{"formula": "SrFe12O19", "sg": "P63/mmc", "xc": "revPBE+D3", "remark": "D3 may have made this false; without LO-TO splitting", "maximum zone-center phonon frequency (no LO-TO splitting) [cm-1]": 617, "measured": "SrFe12O19 (hexagonal M-type hexaferrite, P63/mmc): highest zone-centre phonon 734 cm⁻¹ (film, 300 K, Raman)"}
{"formula": "GdH2NO5", "sg": "P21, No. 4", "xc": "HSE06+D3", "unit-cell parameter a [angstrom]": 6.280, "lattice parameter b [angstrom]": 3.718, "cell length c [angstrom]": 7.651, "beta [degrees]": 96.92}
{"formula": "RbInS2", "sg": "C2/c", "xc": "optB88-vdW", "theoretical VBM–CBM gap [eV]": 2.0}
{"formula": "antifluorite K2O", "xc": "revTPSS", "formation energy from the elements [eV per atom]": -1.0, "measured": "formation enthalpy -361.5 kJ/mol, or -1.249 eV/atom (298 K)"}
{"formula": "LaOs4Sb12", "sg": "Im-3", "xc": "revPBE+D3", "v_L [km/s]": 4.45, "transverse sound speed c_T [km/s]": 2.44, "Debye temperature [K]": 281, "measured": "Debye temperature 270 K (single crystal, calorimetric, relaxation calorimetry)"}
{"formula": "Bi3CsSe5", "sg": "Pnma, No. 62", "xc": "r2SCAN+rVV10", "theoretical lowest direct bandgap [eV]": 1.38}
{"formula": "FeAl2O4", "sg": "Fd-3m", "xc": "LAK", "formation energy from the elements [eV per atom]": -2.7, "measured": "formation enthalpy -472.18 kcal/mol (298 K)"}
{"formula": "In6S7", "sg": "P21/m, No. 11", "xc": "revPBE", "V/N [A^3/atom]": 25, "measured": "volume 22.86 Å³/atom (diffraction)"}
{"formula": "L10 FePt", "sg": "P4/mmm", "xc": "LAK", "net magnetic moment μ [μB/atom]": 1.8, "measured": "net moment 1.7 μB/atom"}
{"formula": "ClCrO", "sg": "Pmmn, No. 59", "xc": "r2SCAN0", "elastic constant C33 [GPa]": 14.2, "elastic constant C44 [GPa]": 5.2, "elastic constant C66 [GPa]": 66.5}
{"formula": "ZrSeS", "sg": "P3m1", "xc": "r2SCANh", "theoretical lowest direct bandgap [eV]": 2.12}
{"formula": "Na2Ta4O11", "sg": "R-3c", "xc": "BLYP", "unit-cell parameter a [angstrom]": 6.332, "cell length c [angstrom]": 37.224, "measured": "a = 6.198 Å (natrotantite)"}